First-principles data

PBE run on CaAgP (space group P-62m) finished: lattice parameter a = 7.067 Å, lattice parameter c = 4.202 Å [measured: a = 7.043, c = 4.161 Å (hexagonal ordered-Fe2P type, 300 K, powder XRD)]
revPBE run on nickel (Ni) finished: net spin moment = 0.7 μB per atom [measured: saturation moment per atom = 0.616 μB (fcc, ground state, T = 0)]